DFT results

When Y3Pt3Sn (Cmcm) is calculated with r²SCAN (remark: doubtful: it relaxed to a cell whose proportions differ from the given one's by over 8%), the heat of formation is -1.20 eV atom⁻¹. We ran PET-OMat-S (machine-learned potential) on MoMnFeZn (F-43m) and found that its heat of formation is 0.09 eV atom⁻¹. When Zr4FeNiSb2 (Pm) (on the lattice of Zr4FeNiAs2) is calculated with r²SCAN, the calculated energy gap is 0.00 eV. We ran r²SCAN on VAu4 (C2/m) (applied [010]–[100] shear of +1.2%) (remark: doubtful: the result may have an error that comes from the set-up or the analysis) and found that its largest local spin magnetic moment μ_spin is 2.438 μ_B. In the lab, unstrained VAu4 (I4/m) shows an ordered moment of 1 μB (for V, pulsed-field magnetization).